Calculated properties

Crystal & Space group & System & Functional & Remark & Computed VBM–CBM gap [eV] & experimental value \\
\hline
FePt2Hg & P4/mmm & same cell size and shape as FePt2Zn & HSE & - & 0.0 & - \\
Au3Zn & Cmmm & - & MS-PBEl & - & 0.0 & - \\
ZnGaAsS & R3m & on the lattice of CdGaAsS & HSE & - & 1.2 & - \\
AgPO3 & C2/m & - & HISS+SOC & - & 2.7 & - \\
vacancy-ordered double perovskite Rb2PtBr6 & Fm-3m & - & HSE & - & 2.4 & - \\
Sc2InYN4 & R3m & - & GW (G0W0 from r2SCAN) & - & 1.6 & - \\
Cd3Hg2SeTe4 & R3m & -2.4% isotropic strain within the (10-10) plane & HISS & - & 0.9 & - \\
B20 RhGe & - & - & LDA & - & 0.0 & band gap 0 eV (metallic, no gap) \\
Ti2SiN & P63/mmc & - & GGA-PBEsol & - & 0.0 & - \\
FePt2Ni & P4/mmm & under biaxial strain of +1% in the (001) plane, other dimensions fixed & HSE03 & - & 0.0 & - \\
orthorhombic LaTaO4 & - & -3% isotropic strain within the (100) plane & DD-RSH-CAM & - & 5.9 & - \\
Nb5Mo3 & P4/mmm & - & HSE & - & 0.0 & - \\
In2Ga2AlAs5 & R3m & - & GGA-PBEsol & - & 0.0 & - \\
YSc5AlN7 & R3m & [1-100] axis strained by -3%, remaining dimensions unchanged & BEEF-vdW & doubtful: the gap is so narrow that the bands may be crossed or inverted & 0.1 & - \\
CuO & P42/mmc & +3% biaxial strain in the (100) plane & HSE & - & 0.0 & - \\
La3Y3InGa2Ge3 & C2 & -3% isotropic strain within the (001) plane & GGA-PBEsol & - & 0.0 & - \\